Computed values

- Sc2SSe2 (Immm): LDA formation energy from the elements -1.85 eV/atom
- MgSc3FeCo (I4/mmm): PBEsol cell volume per atom 17.3 A^3/atom
- In7As4Sb3 (R3m): PBEsol incompressibility 49 GPa
- AsH (Ama2): PET-OMat-S+D3(BJ) (machine-learned potential) (remark: doubtful: it relaxed to a cell whose proportions differ from the given one's by over 8%; without LO-TO splitting) maximum zone-center phonon frequency (no LO-TO splitting) 2065 cm^-1
- Ga4Al3PAs6 (R3m): MACE-MPA-0 (machine-learned potential) elastic constant C44 31.19 GPa, ν_VRH 0.293, empirical-model Hv 5.469 GPa, longitudinal sound velocity vl (polycrystalline) 5.357 km/s, S-wave velocity of the polycrystalline material 2.898 km/s, elastic Debye temperature θD 338.0 K
- Sc2TiGa (P4/mmm): HSEsol incompressibility 89 GPa
- Ba3Ti2S6 (I4/mmm), (001) in-plane biaxial strain of +0.5%: PBEsol net spin moment 0.03 μB/atom
- ordered Cs0.25Rb0.75NaSe0.5Te0.5 (I4mm): LMBJ (remark: doubtful) mh* (harmonic average over directions) 1.508 m_e
- zinc-blende BeS (F-43m), at 3 GPa: r²SCAN static k value 6.9
- Ga4AlBN6 (R3), uniaxially strained by -2% along [0001]: DD-r2SCANH calculated energy band gap 4.81 eV
- CuInSiSe4 (I-4): r²SCAN formation energy from the elements -0.54 eV/atom
- BaLaAuO4 (I4mm): OFR2 formation energy from the elements -2.04 eV/atom
- Hf3Sn2S5Se5 (P3m1): r2SCAN+D3(BJ) (remark: without LO-TO splitting) maximum zone-center phonon frequency (no LO-TO splitting) 339 cm^-1
- Ag2CdSnSe3S (Pm): PET-OMAD-S (machine-learned potential) VRH shear modulus G 9.00 GPa, modulus of elasticity (Hill average) 25.45 GPa, highest Gamma-point phonon wavenumber of the calculated cell 248.6 cm^-1, mixing enthalpy with respect to Pm Ag2CdSnS4 and Pm Ag2CdSnSe4 15.83 meV atom⁻¹, ν_VRH 0.415, longitudinal sound velocity vl (polycrystalline) 3.312 km/s
- LiAgCdSiSe3Te (P1): HSE06 (remark: without LO-TO splitting) maximum zone-center phonon frequency (no LO-TO splitting) 423 cm^-1
- TaRuN (P4/nmm): PET-OMAD-S (machine-learned potential) (remark: without LO-TO splitting) maximum zone-center phonon frequency (no LO-TO splitting) 588 cm^-1
- CoCN2 (P6_3/mmc): PBEsol cell volume per atom 8.6 A^3/atom
- Mg3Cd2HgSe6 (P3m1): PET-MAD-S 1.6 (machine-learned potential) lowest optical-branch frequency at the BZ center (negative for an imaginary mode) 23.08 cm^-1, directionally averaged lattice thermal conductivity κL at 300 K 2.798 W/m-K, κL perpendicular to c at 300 K 3.566 W/m-K, κL along the c axis at 300 K 1.262 W/m-K, mean phonon thermal conductivity κph at 300 K, excluding phonon-isotope scattering 2.913 W/m-K
- VMoIrAu (Pmmm), same cell size and shape as VMoIrRh: LDA electronic density of states near the Fermi level (within about 0.2 eV) 0.714 states/eV per atom, mean magnitude of the group velocity on the Fermi surface 3.812 10⁵ m/s
- chalcopyrite LiGaTe2 (I-42d): LDA mh* (harmonic average over directions) 0.321 m_e
- As4Se3 (R-3m): r2SCAN+D3(BJ) a-axis lattice constant 3.748 Å, unit-cell parameter c 39.37 Å, density 5.581 g/cm3, mean nearest-neighbour (NN) spacing 2.611 Å, shortest As–neighbor distance in the first coordination shell 2.529 Å, d_max from As to its first coordination shell 2.779 Å
- TaW5 (Cmmm), uniaxially strained by -1.2% along [001]: EAM (force field) (remark: without LO-TO splitting) maximum zone-center phonon frequency (no LO-TO splitting) 232 cm^-1
- Cu2Co2PtNi (P4/mmm), +1% biaxial strain in the (001) plane, other dimensions held: r²SCAN lowest optical-branch frequency at the BZ center (negative for an imaginary mode) 76.16 cm^-1
- ZnSb2S (R3m): GAM mh* (harmonic average over directions) 0.246 m_e
- TiAgZn2 (Fm-3m): mBEEF electronic density of states near the Fermi level (within about 0.2 eV) 0.595 states/eV per atom, mean magnitude of the group velocity on the Fermi surface 3.513 10⁵ m/s
- ZrSn2S2Se4 (P3m1): r2SCAN+D3(BJ) cell volume per atom 25.0 A^3/atom
- W3Se2Te4 (P3m1): HSE06 (remark: doubtful: it includes the strain energy of another functional's geometry) formation energy from the elements -0.26 eV/atom
- ordered Mg0.5Hg0.5Se0.25S0.75 (Pm): HSE06 calculated energy band gap 1.80 eV
- CdPbSSe (R3m): MACE-MPA-0 (machine-learned potential) cell volume per atom 32.8 A^3/atom
- Pt3Cd (P4/mmm): r²SCAN electrical resistivity at 300 K 14.8 μΩ cm
- chalcopyrite LiGaSe2: rev-vdW-DF2 cell volume per atom 23.8 A^3/atom; vs measured: LiGaSe2 (Pna21): volume = 22.98 Å³/atom (diffraction)
- Sn5GeSi3C3 (Cm), (010) in-plane biaxial strain of +2%: HSE06 cell volume per atom 21.0 A^3/atom